ZnGeAs2 (No. 160); PET-MAD-S 1.6 (machine-learned potential); V/N: 22.8 Å3/atom [measured: ZnGeAs2 (I-42d): volume 22.40 Å³/atom (diffraction)]
ordered In0.5Al0.5Sb (No. 115); PET-MAD-S 1.6+D3(BJ) (machine-learned potential); V/N: 31.6 Å3/atom
ordered Sn0.75Ge0.25S1.5Se0.5 (No. 12); DFT-LDA; V/N: 22.3 Å3/atom
Se (P3121); PBE+D3(BJ); V/N: 24.4 Å3/atom [measured: volume 27.10 Å³/atom (diffraction)]